Simulation summary

| crystal | space group | system | theory | remark | result | observed |
|---|---|---|---|---|---|---|
| Ir2 Pu1 Si2 | P4/nmm | - | DFT (PBEsol) | not the ground state | unit-cell parameter a 4.089 Å; unit-cell parameter c 9.840 Å; crystal density 13.82 g/cc; mean distance to the closest neighbouring atom 2.532 Å; minimum atomic pair distance r_min 2.368 Å | - |
| Ba2 O6 Ru1 Ti1 | Fm-3m | - | r2SCAN meta-GGA | - | unit-cell parameter a 7.993 Å | - |
| Co1 Fe2 Se4 | C2/m | - | DFT (PBEsol) | - | unit-cell parameter a 11.76 Å; cell length b 3.467 Å; unit-cell parameter c 5.918 Å; crystal density 7.555 g/cc; mean distance to the closest neighbouring atom 2.345 Å; cell angle beta (conventional cell) 117.5 deg | b = 3.53 Å (X-ray diffraction, on the paper's own axes) |
| 2H-SiC | P63mc | Au substituting for Si, 2.78% Au | r2SCAN meta-GGA | - | unit-cell parameter a 3.087 Å; unit-cell parameter c 5.073 Å; average bond length at the dopant site (4 nearest neighbors) 2.128 Å; relative change in volume per atom 1.282 % | - |